Computed values

Within vdW-DF3-opt2, EuCdGeSe4 [Ama2] is found to have a volume of 26.6 Å³ per atom.

Within r2SCAN0, 1T-PtS2 [P-3m1] is found to have a unit-cell parameter a of 3.511 Å and a c-axis lattice parameter of 5.818 Å. When it is measured, a = 3.542, c = 5.043 Å (CdI2 type, single crystal).

BaNd2Ti3O10 [P21/m] was studied in revPBE+D3 (remark: 4f levels left out), where its theoretical E_g equals 2.35 eV.

zinc-blende AlAs [F-43m] was studied in PET-MAD, Reuss's bound at 300 K, on a structure that the potential relaxed and DFT didn't, where its B_0 equals 67 GPa. Measurements on it find a bulk modulus of 77 GPa (zincblende).

KGaSnSe4 [I222] (r2SCAN+rVV10 optimized structure) was studied in HISS, where its theoretical E_g equals 2.96 eV. As measured, KGaSnSe4 (γ, cubic, Pa-3) has a band gap of 2.1 eV.

ilmenite NiTiO3 [R-3] was studied in rVV10 (remark: without LO-TO splitting), where its highest optical phonon frequency at Γ equals 650 1/cm. In experiments on NiTiO3 (R-3), the highest zone-centre phonon is 705 cm⁻¹ (powder, Raman spectroscopy).

Within RPBE, NaBa4Sb3O12 [Im-3m] (remark: of the electrons alone, at long wavelengths) is found to have a n of 2.10 and a Δn of 0.000.

tetragonal TlInTe2 was studied in B3LYP, where its theoretical smallest direct band-gap energy E_g,dir equals 1.87 eV.